DFT results

| Compound | Space group | System | Method | Remark | Result | observed |
|---|---|---|---|---|---|---|
| Sn₃GeO₈ | #25 | - | SevenNet-l3i5 (machine-learned potential) | - | volume 12 A^3/atom | - |
| WZrK₂O₆ | #123 | - | PET-OMat-S (machine-learned potential) | - | G_Hill 94.97 GPa; Young's modulus (Voigt–Reuss–Hill average) 234.0 GPa; elastic modulus C11 363.1 GPa; elastic modulus C12 65.99 GPa; elastic modulus C13 58.17 GPa; elastic modulus C33 242.7 GPa | - |
| Ce2GaSb4As | I4mm | - | PET-OMat-S (machine-learned potential) | - | elastic modulus C44 19.49 GPa; Poisson's ratio (Voigt–Reuss–Hill average) 0.344; speed of sound (longitudinal, polycrystalline) 3.434 km s⁻¹; polycrystalline transverse sound velocity 1.676 km s⁻¹; Debye temperature ΘD from the average sound velocity 191.6 K | - |
| GaLi₂ | #63 | - | PBEsol | - | N(E) within ~0.2 eV of EF 0.244 states/eV per atom | - |
| AlGaO₃ | #161 | +1% [11̄00] uniaxial strain | MACE-MPA-0 (machine-learned potential) | - | volume 9 A^3/atom | - |
| Ga3NSb2 | I-4m2 | - | PBEsol | - | calculated density 5.950 g/cm3; ⟨dNN⟩ 2.347 Å; unit-cell parameter a 3.901 Å; length of lattice vector c 17.12 Å; mean bond length between the N site and its 4 nearest neighbours 2.128 Å | - |
| Cu₂PtCo | #47 | - | SevenNet-0 (machine-learned potential) | doubtful: it relaxed to a cell whose proportions differ from the given one's by over 8%; without LO-TO splitting | top zone-centre optical mode 222 1/cm | - |
| Ge₉Sn | #160 | - | LDA | - | calculated density 5.485 g/cm3; ⟨dNN⟩ 2.451 Å; unit-cell parameter a 4.043 Å; length of lattice vector c 49.56 Å; mean bond length between the Sn site and its 4 nearest neighbours 2.564 Å | - |
| NbWO4 | I-4m2 | - | LDA | - | N(E) within ~0.2 eV of EF 0.239 states/eV per atom | - |
| wurtzite InAs | #186 | - | CHGNet 0.3.0 (machine-learned potential) | - | volume 30 A^3/atom | InAs (F-43m): volume = 27.79 Å³/atom (diffraction) |
| PtTiSi | #62 | -4.5% isotropic strain within the (001) plane | PBEsol | without LO-TO splitting | top zone-centre optical mode 475 1/cm | - |
| SnGeSb₄Se₈ | #8 | +1.5% [100] uniaxial strain | HSE06@PBE | - | calculated minimum direct band gap 0.456 eV | - |
| NbAs | I41md | +2.4% biaxial strain in the (001) plane, other dimensions held | PBEsol | - | energy relative to the unstrained structure 25.44 meV/atom; average in-plane normal stress (+ tensile, − compressive) 9.603 GPa | - |
| Nb₃ZrSi₄ | #25 | - | PET-OMAD-S (machine-learned potential) | - | bulk modulus K 151 GPa | - |
| TaBiO₄ | #65 | - | GW (G0W0@PBE) | - | calculated band gap 2.6 eV | TaBiO4 (P-1): band gap = 2.77 eV (powder, UV-visible diffuse reflectance) |
| wurtzite CdS | P63mc | +3% biaxial strain in the (0001) plane | HSE06@PBE | - | calculated band gap 1.9 eV | unstrained CdS (hexagonal, P63mc): band gap = 2.42 eV |